orthorhombic calcium platinum germanide CaPtGe (space group No. 44) by PBEsol → volume 19.3 Å³ per atom; vs experiment: CaPtGe (Pnma): volume = 19.59 Å³/atom (diffraction)
hexagonal scandium aluminum germanide Sc3Al4Ge2 (space group No. 189) by PBEsol → ρ(300 K) 70.3 uOhm cm